{"formula": "herzenbergite (tin(II) sulfide)", "xc": "HSE06", "computed band gap E_g [eV]": 1.19, "experimental value": "band gap = 1.07 eV (orthorhombic, ceramic)"}
{"formula": "AlSc2Ga3PN5", "sg": "No. 143", "case": "+1.5% equibiaxial strain in (11-20)", "xc": "PBEsol", "c-axis lattice parameter [Å]": 5.408, "theoretical density [g/cm3]": 4.381, "⟨d_NN⟩ [Å]": 2.001, "minimum distance from P to its nearest neighbors [Å]": 2.353, "longest P–X distance (X = first-shell neighbor) [Å]": 2.741, "ε_⊥ (normal to the (11-20) plane) [%]": -1.194}
{"formula": "TaAu3S2Te2", "sg": "No. 35", "case": "(010) biaxial strain, ε_∥ = -2.4%, ε_⊥ = 0", "xc": "SCAN", "hole effective mass (harmonic mean over directions) [m₀]": 0.257, "energy difference ΔE with respect to the unstrained lattice [meV per atom]": 10.35, "average in-plane stress (σ_xx + σ_yy)/2 (tensile > 0) [GPa]": -2.612}
{"formula": "FeSi-type ruthenium monosilicide", "sg": "No. 198", "case": "+1.5% [001] uniaxial strain", "xc": "PBE", "theoretical density [g/cm3]": 8.022, "⟨d_NN⟩ [Å]": 2.402, "minimum distance from Ru to its nearest neighbors [Å]": 2.402, "longest Ru–X distance (X = first-shell neighbor) [Å]": 2.914, "average lateral strain [%]": -0.519, "experimental value": "unstrained RuSi (cubic, T^4, P213): density = 8.3 g/cm³"}
{"formula": "tantalum tungsten carbide Ta4WC5", "sg": "No. 12", "xc": "LDA", "electronic DOS in a window of about ±0.2 eV centered on the Fermi energy [states/eV per atom]": 0.327}
{"formula": "Al2RuFeO6", "sg": "C2/m", "xc": "r2SCAN", "net spin moment [Bohr magnetons per atom]": 0.45}
{"formula": "MnS", "sg": "R-3m", "case": "on the lattice of MnSe", "xc": "PBE0", "maximum spin magnetic moment on a single atom [Bohr magnetons]": 4.533, "experimental value": "unstrained MnS (Fm-3m): ordered moment = 4.54 μB (powder, for Mn, 4.2 K, neutron diffraction)"}
{"formula": "WNbS2Se2", "case": "2D slab, uniaxial strain of -0.5% parallel to the shortest primitive vector", "xc": "GFN1-xTB (tight binding)", "computed band gap E_g [eV]": 0.00}
{"formula": "L10 PtNi", "sg": "No. 123", "xc": "PBE", "net spin moment [Bohr magnetons per atom]": 0.53, "experimental value": "PtNi (disordered, Fm-3m): saturation moment per atom = 0.25 μB (disordered, vibrating sample magnetometer)"}
{"formula": "cadmium zinc telluride Cd2ZnTe3", "sg": "No. 156", "case": "ordered, space group P3m1, 17% unlike pairs", "xc": "MACE-MPA-0 (machine-learned potential)", "average volume per atom [Å^3/atom]": 34.4}
{"formula": "Co-Ni-Cu compound CoNi2Cu2", "sg": "No. 166", "xc": "PET-OMat-S (machine-learned potential)", "E_f [eV per atom]": 0.01}
{"formula": "Sb7GaP4As4", "sg": "No. 25", "xc": "PET-OMAD-S (machine-learned potential)", "remark": "without LO-TO splitting", "highest optical phonon frequency at Γ [cm⁻¹]": 271}
{"formula": "SbNbS4", "sg": "No. 82", "xc": "PBEsol", "E_f [eV per atom]": -0.38}
{"formula": "indium gallium aluminum antimonide In2GaAlSb4", "sg": "No. 6", "xc": "PET-OMAD-S (machine-learned potential)", "E_f [eV per atom]": -0.09}
{"formula": "Sr2NaSiI", "sg": "No. 99", "case": "+1% [001] uniaxial strain", "xc": "r2SCAN", "average volume per atom [Å^3/atom]": 43.9}
{"formula": "calcium hafnium zirconium sulfide Ca2HfZrS6", "sg": "No. 146", "case": "under 2 GPa", "xc": "PET-OMAD-S (machine-learned potential)", "average volume per atom [Å^3/atom]": 22.4}
{"formula": "ordered Na0.25K0.75H", "sg": "No. 47", "xc": "r2SCAN", "hole effective mass (harmonic mean over directions) [m₀]": 1.320}
{"formula": "Zr7C3N4", "sg": "C2/m", "case": "-0.8% biaxial strain in the (001) plane", "xc": "MACE-MPA-0 (machine-learned potential)", "energy difference ΔE with respect to the unstrained lattice [meV per atom]": 2.782, "average in-plane stress (σ_xx + σ_yy)/2 (tensile > 0) [GPa]": -4.477}
{"formula": "TiGeC2", "sg": "No. 186", "case": "(0001) biaxial strain, ε_∥ = +1.6%, ε_⊥ = 0", "xc": "LDA", "remark": "without LO-TO splitting", "highest optical phonon frequency at Γ [cm⁻¹]": 748}
{"formula": "Pb2ZrTiO6", "sg": "I4mm", "case": "+2% biaxial strain in the (100) plane, other dimensions held", "xc": "mBJ", "computed band gap E_g [eV]": 2.93}
{"formula": "CdCl2", "sg": "Pnnm", "xc": "HSE06@PBE", "computed minimum direct energy gap [eV]": 4.159, "experimental value": "CdCl2 (R-3m): band gap = 6.4 eV (single crystal, near-normal-incidence reflectance)"}
{"formula": "SrMg2Sb2", "sg": "P-3m1", "xc": "PBE", "computed minimum direct energy gap [eV]": 1.532}
{"formula": "tantalum dioxide", "sg": "No. 61", "xc": "PBE", "electronic DOS in a window of about ±0.4 eV centered on the Fermi energy [states/eV per atom]": 0.483, "ΔE relative to I41/a [meV per atom]": 101.8}
{"formula": "PtS2", "sg": "P-3m1", "case": "-1.5% uniaxial strain along [11-20], other dimensions held", "xc": "GFN1-xTB (tight binding)", "energy difference ΔE with respect to the unstrained lattice [meV per atom]": -56.60, "axial stress under uniaxial loading (tensile positive) [GPa]": 1.774}
{"formula": "ordered Ge2.5Si0.5N4", "sg": "No. 6", "xc": "PBE", "average volume per atom [Å^3/atom]": 12.5}
{"formula": "rutile stannic oxide", "sg": "No. 136", "case": "ε = +1.5% along [001], all other strain components zero", "xc": "revPBE", "remark": "without LO-TO splitting", "highest optical phonon frequency at Γ [cm⁻¹]": 660, "experimental value": "unstrained SnO2 (rutile (cassiterite), P42/mnm): highest zone-centre phonon = 773 cm⁻¹ (Raman)"}
{"formula": "Ni4GeSi3", "sg": "R3", "xc": "PBE", "E_f [eV per atom]": -0.33}
{"formula": "Mg-Ag-Pt compound Mg2AgPt", "sg": "No. 225", "case": "under 8 GPa", "xc": "PET-OMAD-S (machine-learned potential)", "average volume per atom [Å^3/atom]": 15.2}
{"formula": "Ge3Se2S4", "sg": "P-1", "xc": "PBE+D3(BJ)", "computed minimum direct energy gap [eV]": 0.474}
{"formula": "anatase-type ZrO2", "sg": "I41/amd", "xc": "GW (G0W0@PBE)", "computed band gap E_g [eV]": 5.65, "experimental value": "ZrO2 (monoclinic, P21/c): band gap = 5.83 eV (direct)"}
{"formula": "V2STe2", "sg": "No. 187", "case": "+5.4% [1-100]/[11-20] shear strain", "xc": "PBEsol", "⟨d_NN⟩ [Å]": 2.473, "minimum distance from S to its nearest neighbors [Å]": 2.163, "longest S–X distance (X = first-shell neighbor) [Å]": 2.174}
{"formula": "ReW3S2Se6", "sg": "No. 156", "xc": "GFN1-xTB (tight binding)", "remark": "doubtful: it relaxed to a cell whose proportions differ from the given one's by over 8%", "stiffness matrix element C33 [GPa]": 83.27, "stiffness matrix element C44 [GPa]": 11.66, "ν_H": 0.262}